First-principles data

- ordered LiTa0.5Nb0.5O3 (C2): r²SCAN energy of formation -2.81 eV/atom
- C16 Zr2Ni (I4/mcm), +0.8% isotropic strain within the (001) plane: GGA-PBE lattice constant a 6.554 Å, lattice constant c 5.193 Å, density 7.180 g/cm³, mean distance to the nearest neighbour 2.716 Å, shortest distance from Ni to its first shell of neighbours 2.597 Å, longest distance from Ni to its first shell of neighbours 2.776 Å; vs measured: unstrained Zr2Ni (I4/mcm): density = 7.234 g/cm³ (single crystal, 293 K); unstrained Zr2Ni (CuAl2 type, I4/mcm): a = 6.47, c = 5.24 Å (X-ray diffraction)
- ordered Cd0.25Mg0.75Te (P-4m2): PBEsol0 calculated smallest direct gap 3.368 eV; vs measured: Cd0.25Mg0.75Te (alloy, F-43m): band gap = 2.8 eV (film)
- ZnGa6SiN8 (P-42m), +3.6% shear, axes [110] and [001]: AM05 mean electron mass 0.19 m_e